Computed values

Q: What does PET-MAD-S 1.6+D3(BJ) (machine-learned potential) give for Rb2CdZnBi2 (P-6m2)?
A: The cell volume per atom is 36.3 Å³ per atom.

Q: What does r2SCAN give for MgHfPtZn (F-43m) (-1.5% biaxial strain in the (001) plane)?
A: The theoretical energy band gap is 0.00 eV.

Task: estimate the r2SCAN+SOC result for Y3Si2 (P4/mbm).
Answer: ΔEf -0.80 eV per atom

Q: What does PBEsol give for AgSr (Pm3̄m)?
A: The electronic density of states near the Fermi level (within about 0.2 eV) is 0.787 states/eV per atom, the average vF is 6.124 10⁵ m/s, the Drude plasma energy ħω_p averaged over directions is 5.775 eV and the product of resistivity and electron mean free path, averaged over directions is 10.62 10⁻¹⁶ Ω m².

Task: estimate the HSE06 result for CdAu₂GeTe₄ (I4̄).
Answer: ΔEf -0.20 eV per atom

Q: What does PBEsol give for NbCo₂Si₂ (I4/mmm) (under biaxial strain of +2.4% in the (100) plane)?
A: The cell volume per atom is 12.8 Å³ per atom.

Q: What does PBEsol give for Cd₄S₃Se (Pmm2)?
A: The ΔEf is -0.62 eV per atom.

Q: What does PBEsol give for AlSc₂YN₄ (R3̄m) (+1.6% biaxial strain in (101̄0), no Poisson relaxation) (remark: without LO-TO splitting)?
A: The highest-frequency Γ mode without LO–TO splitting is 643 1/cm.

Q: What does revTPSS give for SrLi₂Ag₂P₂ (R3̄m) (remark: doubtful: it includes the strain energy of another functional's geometry)?
A: The ΔEf is -0.59 eV per atom.

Task: estimate the MACE-MPA-0 (machine-learned potential) result for VP₂ (C2/m).
Answer: cell volume per atom 13.5 Å³ per atom

Task: estimate the r2SCAN+rVV10 result for Y2Au2Ga (Cmmm).
Answer: electronic density of states near the Fermi level (within about 0.2 eV) 0.510 states/eV per atom

Task: estimate the HSE06 result for In₂ScN₃ (Immm).
Answer: theoretical lowest direct bandgap 2.379 eV and harmonic mean of the directional hole effective masses 0.438 m₀

Task: estimate the r2SCAN-L result for WVZrSi₆ (Fmm2).
Answer: theoretical energy band gap 0.00 eV

Task: estimate the PET-OMat-S (machine-learned potential) result for Sc₂SiTe (R3̄m) (under biaxial strain of -1% in the (101̄0) plane).
Answer: lowest optical phonon frequency at Γ (imaginary shown as negative) 136.2 1/cm

Q: What does PET-OMAD-S+D3(BJ) (machine-learned potential) give for Al₅GaP₆ (P4̄m2)?
A: The orientation-averaged phonon thermal conductivity at 300 K is 40.94 W m⁻¹ K⁻¹, the κL perpendicular to c at 300 K is 44.91 W m⁻¹ K⁻¹, the c-axis component of the lattice thermal conductivity tensor at 300 K is 32.98 W m⁻¹ K⁻¹ and the directionally averaged lattice thermal conductivity at 300 K without isotope scattering is 41.45 W m⁻¹ K⁻¹.

Task: estimate the revPBE0 result for AgScMnCl6 (P312).
Answer: cell volume per atom 25.7 Å³ per atom

Q: What does PET-MAD-S 1.6 (machine-learned potential) give for ZnMg₅S₂Te₄ (P3m1) (under biaxial strain of +1.2% in the (0001) plane)?
A: The lowest optical phonon frequency at Γ (imaginary shown as negative) is 19.94 1/cm.

In the lab, unstrained BaCu2Se2 (Pnma) shows a band gap of 1.63 eV (diffuse reflectance).
Q: What does HSE06 give for BaCu2Se2 (P-3m1) (on the lattice of SrCu2Se2)?
A: The theoretical energy band gap is 1.92 eV.

Q: What does r2SCAN+D3(BJ) give for Ta₂Lu₄ScYO₁₄ (C2/m) (remark: doubtful: it includes the strain energy of another functional's geometry)?
A: The ΔEf is -3.68 eV per atom.

Task: estimate the r2SCAN+SOC result for LuTi2Al3Ga (Fmm2).
Answer: ΔEf -0.50 eV per atom

Task: estimate the r2SCAN+SOC result for Zn₃Pd₂Mg (P6/mmm).
Answer: ΔEf -0.45 eV per atom

Q: What does r2SCAN give for Ca₂SbBr (R3̄m)?
A: The lowest optical phonon frequency at Γ (imaginary shown as negative) is 49.21 1/cm.

Q: What does BEEF-vdW give for Cu₄ZrLi (F4̄3m)?
A: The theoretical energy band gap is 0.00 eV.

Q: What does LDA give for PbZnSSe (P63mc)?
A: The harmonic mean of the directional hole effective masses is 0.356 m₀, the arithmetic mean of the Voigt and Reuss shear moduli is 18.56 GPa, the Hill-averaged Young's modulus is 49.27 GPa, the C11 is 87.98 GPa and the C12 is 39.86 GPa.